- GaO₆V₃ (#146): r2SCAN net magnetic moment 0.60 μB/atom
- Cl₃Ti (#148), 3 GPa: HSE06+D3(BJ) net magnetic moment 0.25 μB/atom
- CeCuGe (#194), under biaxial strain of +1.6% in the (0001) plane: AM05+SOC net magnetic moment 0.28 μB/atom; vs experiment: unstrained CeCuGe (P63/mmc): saturation moment per atom 0.4 μB (powder, 4.2 K, magnetization to 35 T extrapolated to zero field)
- CoNi₇ (#225), at the lattice parameters of CoIr₇: WC net magnetic moment 0.87 μB/atom
- Al₂FeIr₂PdTi₂ (#115), under biaxial strain of -1% in the (001) plane: LAK net magnetic moment 0.11 μB/atom
- CoNiPt₂ (#2): LDA net magnetic moment 0.77 μB/atom
- Cr₃Ru₄V (#229): PBEsol net magnetic moment 0.77 μB/atom
- Mn4Fe2Si3Ge3 (Imm2): HSE12 net magnetic moment 1.30 μB/atom
- GeTi (#44), at the lattice parameters of SnGe: r2SCAN net magnetic moment 0.73 μB/atom
- Sr4CoAu (P4/mmm): r2SCAN+SOC net magnetic moment 0.14 μB/atom
- Ba₂FeGa (#160): PBEsol net magnetic moment 0.00 μB/atom
- FeMn₃Ni₂ (#123), under biaxial strain of -3% in the (110) plane: vdW-DF-cx (remark: doubtful: the cells may be in different spin or electronic states, so their differences needn't come from the stated change) net magnetic moment 1.96 μB/atom
- Fe3RuPt8 (C2/m): PBEsol (remark: not the ground state) net magnetic moment 0.91 μB/atom
- Sr2FeTaO6 (Fm-3m): PBEsol (remark: not the ground state) net magnetic moment 0.48 μB/atom
- F₄Rb₂V (#139), under biaxial strain of +1% in the (001) plane: LC-ωPBE net magnetic moment 0.00 μB/atom
- CaNi₄O₈ (#166), under biaxial strain of +0.5% in the (0001) plane: r2SCAN net magnetic moment 0.15 μB/atom